First-principles data

[MACE-MPA-0 (machine-learned potential)] CaTaNO2 (I4/mcm, tetragonal) (remark: without LO-TO splitting): top zone-centre optical mode = 916 cm^-1
[PET-MAD-S 1.6 (machine-learned potential)] SrPt2In3 (Cmcm, orthorhombic) (remark: without LO-TO splitting): top zone-centre optical mode = 200 cm^-1
[PET-OMat-S+D3(BJ) (machine-learned potential)] BiSbSe2Te (R3m, rhombohedral) (remark: without LO-TO splitting): top zone-centre optical mode = 179 cm^-1; vs experiment: highest zone-centre phonon = 186.6 cm⁻¹ (5 K, polarised Raman scattering)
[SevenNet-0 (machine-learned potential)] SrAuP (P213, cubic) (remark: without LO-TO splitting): top zone-centre optical mode = 256 cm^-1
[PET-OMat-S (machine-learned potential)] MnFeAl (I4mm, tetragonal) (remark: without LO-TO splitting): top zone-centre optical mode = 334 cm^-1
[DFT (PBEsol)] ZrNb3Al2C2 (P3m1, trigonal) (remark: without LO-TO splitting): top zone-centre optical mode = 646 cm^-1
[DFT (PBEsol)] MgHfPtPd (F-43m, cubic) (remark: without LO-TO splitting): top zone-centre optical mode = 272 cm^-1
[DFT (PBEsol)] Y6FeSn2 (P-62m, hexagonal) (remark: without LO-TO splitting): top zone-centre optical mode = 189 cm^-1
[DFT (PBEsol)] ScRu4Sn6 (I-42m, tetragonal) (remark: without LO-TO splitting): top zone-centre optical mode = 280 cm^-1
[SevenNet-l3i5 (machine-learned potential)] Cd2HgS2Se (Cmc21, orthorhombic) (remark: without LO-TO splitting): top zone-centre optical mode = 258 cm^-1
[PET-OMAD-S (machine-learned potential)] InSbSe2 (R-3m, rhombohedral) (remark: without LO-TO splitting): top zone-centre optical mode = 158 cm^-1
[DFT (PBEsol)] Co2Ag2Cu (C2/m, monoclinic) (remark: without LO-TO splitting): top zone-centre optical mode = 243 cm^-1
[PET-MAD-S 1.6 (machine-learned potential)] MgCdZn3Te5 (Imm2, orthorhombic) (remark: without LO-TO splitting): top zone-centre optical mode = 295 cm^-1
[rVV10] Ta2Te3 (P21/m, monoclinic) (remark: without LO-TO splitting): top zone-centre optical mode = 210 cm^-1
[PET-OMat-S (machine-learned potential)] NbCrTe5 (P21/m, monoclinic) (remark: without LO-TO splitting): top zone-centre optical mode = 227 cm^-1
[DFT (PBEsol)] Sc6In2O (Fm-3m, cubic) (remark: without LO-TO splitting): top zone-centre optical mode = 425 cm^-1